First-principles data

At the r2SCAN level, LaBN2 in P-1 shows a V/N of 13 Å^3/atom. Experimentally, it has a volume of 12.64 Å³/atom (diffraction).

According to r2SCAN, Y16HfN19 in P4mm has a V/N of 15 Å^3/atom.

According to r²SCAN+rVV10, ZnGe2P2 in I41/amd has a V/N of 20 Å^3/atom.

At the r2SCAN level, Na2Li6CeO6 in R-3 shows a V/N of 10 Å^3/atom.

At the optB86b-vdW level, ZrSe2S in P21/m shows a V/N of 22 Å^3/atom.

At the r2SCAN level, DyAl3C3 in P63/mmc shows a V/N of 12 Å^3/atom.

According to r²SCAN+U, Li2CuO2 (lithium cuprate) in Immm has a V/N of 10 Å^3/atom. Experimentally, it has a volume of 9.80 Å³/atom (diffraction).

According to HSE06, Tl2GeO3 in P21 (spin polarization neglected) has a V/N of 20 Å^3/atom.

According to r2SCAN, K6Ba2Pt15 in R-3m has a V/N of 21 Å^3/atom.

At the PBEsol level, Hf32CuC28S8 in P3m1 shows a V/N of 14 Å^3/atom.

According to r2SCAN, BaScHf2N4 in P4/nmm has a V/N of 15 Å^3/atom.

According to r2SCAN, CdIn2SnN4 in Pmc21 has a V/N of 16 Å^3/atom.